DFT results

Q: What does PBE give for V3Sb2Se3 (P-62m) (remark: doubtful: it includes the strain energy of another functional's geometry)?
A: The heat of formation is -0.15 eV/atom.

Q: What does LDA give for MnP-type NiSi (-1.5% (001) biaxial strain)?
A: The density of electronic states g(E) within roughly 0.2 eV on either side of the Fermi level is 0.268 states/eV per atom.

Task: estimate the PBE+U result for Mn7SbO12 (Cm).
Answer: volume 11.0 Å^3/atom

Task: estimate the WC result for HfZr3Se8 (R-3m).
Answer: density of electronic states g(E) within roughly 0.4 eV on either side of the Fermi level 0.403 states/eV per atom

Task: estimate the LDA+U result for MnCl2 (C2/m) (sheared by +3% between the [010] and [100] axes).
Answer: magnetic moment per atom 0.00 μB/atom

Q: What does SevenNet-0 (machine-learned potential) give for Sn3SiO8 (C2/m)?
A: The volume is 11.3 Å^3/atom.

Task: estimate the SevenNet-0 (machine-learned potential) result for Hf8C5 (R-3m) (-2% (0001) biaxial strain).
Answer: volume 14.9 Å^3/atom

Q: What does r²SCAN give for TaNbCN (Pmm2)?
A: The aggregate shear-wave velocity VS is 4.137 km s⁻¹ and the Debye temperature derived from elastic moduli is 611.9 K.

Q: What does PBE give for GaAlN2 (Cm) (+2.4% (001) biaxial strain, out-of-plane dimension fixed)?
A: The me* is 0.21 m0.

Task: estimate the r²SCAN result for gray tin (Sn).
Answer: volume 35.4 Å^3/atom
As measured, it has a volume of 34.19 Å³/atom (diffraction).

Q: What does rigid-ion Morse (force field) give for BaSr2Ti3O9 (Cmmm)?
A: The Hill-averaged shear modulus GH is 92.18 GPa, the polycrystalline Young's modulus (Hill) is 233.5 GPa, the ν_VRH is 0.266, the speed of sound (longitudinal, polycrystalline) is 7.327 km s⁻¹, the aggregate shear-wave velocity VS is 4.135 km s⁻¹ and the Debye temperature derived from elastic moduli is 592.9 K.

Task: estimate the PBEsol result for WSO6 (P4212).
Answer: volume 13.6 Å^3/atom

Q: What does r2SCAN+rVV10 give for GaAl5P3As3 (P3m1)?
A: The calculated VBM–CBM gap is 1.63 eV.

Q: What does PBEsol give for tetragonal Ru2Si3 (-0.75% (001) biaxial strain)?
A: The harmonic mean of the directional hole effective masses is 0.358 m0, the elastic strain energy is 2.026 meV atom⁻¹ and the average in-plane stress (σxx + σyy)/2 (tensile > 0) is -3.079 GPa.
In the lab, unstrained Ru2Si3 (orthorhombic, Pbcn) shows a hole mass of 7.5 m_e (derived from temperature dependence of transport, Hall mobility and Seebeck).

Task: estimate the PBE+D3(BJ) result for orthorhombic CaBr2 (+2.4% (100) biaxial strain).
Answer: me* 0.80 m0

Task: estimate the PBE0@PBE result for B1 ZnO (+1% (111) biaxial strain).
Answer: calculated VBM–CBM gap 3.08 eV
Experimentally, unstrained ZnO (phase not stated) has a band gap of 3.4 eV (Zn-excess phosphor).